DFT results

| crystal | space group | case | observed | functional | remark | result |
|---|---|---|---|---|---|---|
| GaBAs2 | P-4m2 | -1.2% biaxial strain in the (001) plane | - | DFT (LDA) | - | elastic strain energy 3.095 meV per atom; average of the two in-plane principal stresses (tension taken as positive) -2.365 GPa |
| antiperovskite Sc3AlC | Pm-3m | - | - | DFT (r2SCAN) | doubtful: it includes the strain energy of another functional's geometry | E$_{form}$ -0.7 eV/atom |
| rhombohedral LaAlO3 | R-3c | at 4 GPa | LaAlO3 (R-3c) at ambient pressure: volume = 10.85 Å³/atom (diffraction) | DFT-PBEsol | - | mean atomic volume 11 Å^3/atom |
| TaVC | P3m1 | - | - | PET-MAD-S 1.6 (machine-learned potential) | - | bulk modulus B 223 GPa |
| NaNCO | R3m | - | - | DFT-PBE | - | orientationally averaged effective hole mass (harmonic average) 2.724 mₑ |
| YGaN2 | P3m1 | - | - | DFT-PBEsol | - | bulk modulus B 129 GPa |
| HfZrN2 | P-6m2 | - | - | DFT (r2SCAN) | - | c$_{13}$ 123.2 GPa; c$_{33}$ 560.8 GPa; c$_{44}$ 117.5 GPa; free-carrier plasma energy averaged over all directions 4.862 eV; in-plane Drude plasma frequency 3.395 eV; Drude plasma energy ħω_p along the c axis 6.919 eV |
| Cu | Fm$\bar{3}$m | under 4.5 GPa pressure | - | TPSS | - | DOS near E$_F$ (about ±0.2 eV) 0.289 states/eV per atom; mean Fermi speed 11.15 10⁵ m/s |
| β-BeO | - | - | density = 2.69 g/cm³ (rutile, high-temperature form, above about 2050 C), a = 4.75, c = 2.74 Å (β) | DFT-PBEsol | - | crystallographic density D$_x$ 2.924 g/cm³; mean nearest-neighbour distance 1.614 Å; cell parameter a 4.601 Å; lattice parameter c 2.684 Å; shortest interatomic distance involving Be 1.614 Å |
| Ca2TeSe | P4/mmm | - | - | DFT-PBE | - | mean atomic volume 30 Å^3/atom |
| GeSSe | P3m1 | ε = -1.5% along [0001], all other strain components zero | - | r2SCAN+D3(BJ) | - | mean nearest-neighbour distance 2.464 Å; shortest Se nearest-neighbour distance 2.516 Å; longest Se–neighbour distance in the first coordination sphere 2.516 Å |
| w-BN | P63mc | at 5 GPa | BN (cubic, F-43m) at ambient pressure: shear modulus = 409 GPa; BN (α, P63/mmc) at ambient pressure: Young's modulus = 33.73 GPa (ceramic, 298 K, hot-pressed, perpendicular to pressing direction) | DFT-PBEsol | - | orientationally averaged effective hole mass (harmonic average) 0.695 mₑ; G$_{VRH}$ 397.4 GPa; Young's modulus (Voigt–Reuss–Hill average) 897.5 GPa; c$_{11}$ 980.3 GPa; c$_{12}$ 153.1 GPa |